Computed values

We ran r²SCAN on Al3As2Sb in C222, No. 21 and found that its calculated Eg is 1.26 eV. We ran DFT-LDA on GaScAlInN4 in Cm and found that its electron effective mass m* is 0.51 m_e. We ran GGA-PBE on CeB6 in Pm-3m (remark: doubtful) and found that its density of states N(E) averaged over approximately EF ± 0.2 eV is 0.754 states/eV per atom and its degree of spin polarisation around EF is 68.54 %. We ran PBE0@PBE on α-MoO3 and found that its calculated Eg is 4.03 eV. In the lab, it shows a band gap of 3.2 eV (orthorhombic alpha-MoO3).